* AgCuIn2 intermetallic (P-3m1): DFT (PBEsol) formation energy from the elements 0.03 eV/atom
* rhombohedral antimony (R-3m), -0.5% uniaxial deformation along [1-100]: DFT (PBEsol) unscreened plasma energy averaged over polarisation directions 2.389 eV, direction-averaged ρλ 82.06 10⁻¹⁶ Ω m², E(ε) − E(0) 0.148 meV/atom, uniaxial tensile stress (negative in compression) -0.305 GPa
* Ti2NbTaN4 (Cmmm): r²SCAN+D3(BJ)-ATM+SOC (remark: doubtful: it includes the strain energy of another functional's geometry) formation energy from the elements -1.57 eV/atom
* marcasite-type RuAs2 (Pnnm), -0.75% biaxial strain in the (100) plane: PET-OMat-S (machine-learned potential) mean atomic volume 17.1 Å³ per atom; vs observed: unstrained RuAs2 (Pnnm): volume 16.61 Å³/atom (diffraction)